Simulation summary

Compound  Symmetry  Case  Functional  Remark  Result  experiment
GeMn2SiSr  Cmcm, no. 63  -  optB86b-vdW  -  DOS within ~0.4 eV of E_F 0.861 states/eV per atom; spin polarization P close to the Fermi level -15.49 %  -
Fe4Co3Pd intermetallic  I4/mmm, no. 139  -  r2SCAN  doubtful: it relaxed to a cell whose proportions differ from the given one's by over 8%  bulk modulus K 187 GPa  -
titanium telluride Ti5Te4  I4/m, no. 87  Mn-on-Ti substitution (12-fold site), 10% Mn  PBEsol+SOC  -  DOS within ~0.4 eV of E_F 0.811 states/eV per atom; largest on-site spin moment 2.547 μ_B; maximum absolute m_orb over all atomic sites 0.020 μ_B  -
barium copper indium sulfide BaCu3InS4  Ama2, no. 40  Zn-on-In substitution, 1 in 4  OFR2  -  calculated largest E_g near the Fermi energy 1.008 eV; calculated HOMO-LUMO energy gap ΔE_HL 0.000 eV  undoped BaCu3InS4 (Ama2): band gap = 2.02 eV (UV-vis diffuse reflectance)
AsFrO6Te  P312, no. 149  -  HSE06  -  unit-cell parameter a 5.018 Å; c lattice constant 7.071 Å  -
Pb4SSe3  C2/m, no. 12  -  LDA  -  bulk modulus K 60 GPa  -
PtSe4Te  C2/m, no. 12  -  rVV10  -  volume per atom 24.6 Å³/atom  -
Ti2NbMo3  Amm2  (010) surface, 8.7 Å film  HISS  -  WF 4.51 eV  -
MnCo2 intermetallic  Cmcm, no. 63  (010) surface plane, 19.0 Å film  PBEsol  doubtful  net magnetization 0.29 μ_B/atom  -
Ir2NiO6  P42/mnm  (001) surface, 13.9 Å film  r2SCAN  -  DOS within ~0.2 eV of E_F 0.286 states/eV per atom; spin polarization P close to the Fermi level 14.33 %; largest on-site spin moment 1.542 μ_B  -
Ti4Ni5Ag3Al4 intermetallic  P-43m, no. 215  -  vdW-DF2  -  enthalpy of formation -0.34 eV per atom  -
niobium telluride NbTe2  P-6m2, no. 187  -  rVV10  -  enthalpy of formation -0.37 eV per atom  -
indium tantalum oxide InTaO3  C2/m, no. 12  -  PBEsol  -  Voigt–Reuss–Hill shear modulus 13.94 GPa; Hill-averaged Young's modulus 36.97 GPa; Poisson's ratio ν_H in the Hill approximation 0.326; speed of sound (longitudinal, polycrystalline) 2.776 km/s; polycrystalline transverse sound velocity 1.411 km/s  -
nickel gold sulfide Ni4AuS8  F-43m, no. 216  In-on-Au substitution, 1 in 4  HSE06  -  substitution energy -0.55 eV  -
Cs2HgClBr3  Immm  (100) surface, 5.4 Å film  PBEsol  -  ionization potential (IP) 5.59 eV  -
KGdPdO3  C2/m  -  HSE06  -  largest on-site spin moment 6.924 μ_B  -
Ge3SeSn2Te4  R3m, no. 160  (11-20) surface plane, 4.3 Å film  HSE06  -  surface formation energy 0.16 J m⁻²  -
HfAuAg intermetallic  P4/mmm, no. 123  -  vdW-DF  -  DOS within ~0.2 eV of E_F 0.522 states/eV per atom  -
tantalum niobium carbide Ta2NbC3  Cmcm, no. 63  (001) surface plane, 8.9 Å film  r2SCAN  -  DOS within ~0.2 eV of E_F 0.309 states/eV per atom  -
Mg4Pt2PdAg intermetallic  R-3m, no. 166  neutral missing Pd atom, 32-atom cell  PBEsol  -  DOS within ~0.4 eV of E_F 0.331 states/eV per atom  -
LiBa2CuP2  P-6m2  (11-20) surface, 10.7 Å film  PBEsol  -  ionization potential (IP) 3.04 eV  -
HfZr2NbZn8 intermetallic  Cm, no. 8  neutral missing Zr atom (next to 1 Hf, 12 Zn and 3 Zr), 36-atom cell  LDA  -  DOS within ~0.4 eV of E_F 0.820 states/eV per atom  -
IrCo2Cu2Al5 intermetallic  C2/m, no. 12  (010) surface plane, 6.0 Å film  r2SCAN  -  surface formation energy 1.85 J m⁻²  -
LaY4Al2 intermetallic  -  (11-20) slab, about 8 Å thick (on the ordered crystal's own axes), with In for the outermost Al  HSE12  -  DOS within ~0.2 eV of E_F 0.733 states/eV per atom  -
Zr3VN  C2/m  -  r2SCAN  -  DOS within ~0.4 eV of E_F 0.775 states/eV per atom  -
TeO3  R-3c  Be substituting for Te, 1 in 8  PBEsol  -  substitution energy 4.74 eV  -
Mg2PbS3  -  (11-20) film, about 8 Å thick (on the ordered crystal's own axes)  r2SCAN  -  ionization potential (IP) 5.10 eV  -
PdAuAg4 intermetallic  C2/m, no. 12  (010) surface plane, 8.1 Å film  HSE06  -  WF 4.34 eV  -
cobalt zirconium titanium germanide Co2ZrTi2Ge4  C2/m, no. 12  -  PET-OMat-S (machine-learned potential)  -  volume per atom 15.3 Å³/atom  -
post-titanite CaGe2O5  -  -  N12  doubtful: it includes the strain energy of another functional's geometry  enthalpy of formation -2.14 eV per atom  -
yttrium scandium germanide YScGe2  Pmc2_1, no. 26  -  PBEsol  -  calculated energy gap 0.00 eV  -
RuIr8  I4/mmm  (110) surface, 11.5 Å film  HSE06  -  DOS within ~0.2 eV of E_F 0.773 states/eV per atom  -